First-principles data

Calculations on CdSO4 (I-42m, #121) with a hybrid's calculation of manganese's light (HSE06 ΔSCF on r2SCAN+U's structure, scaled to measurement) yield an energy of Mn²⁺'s emission of 2.43 eV.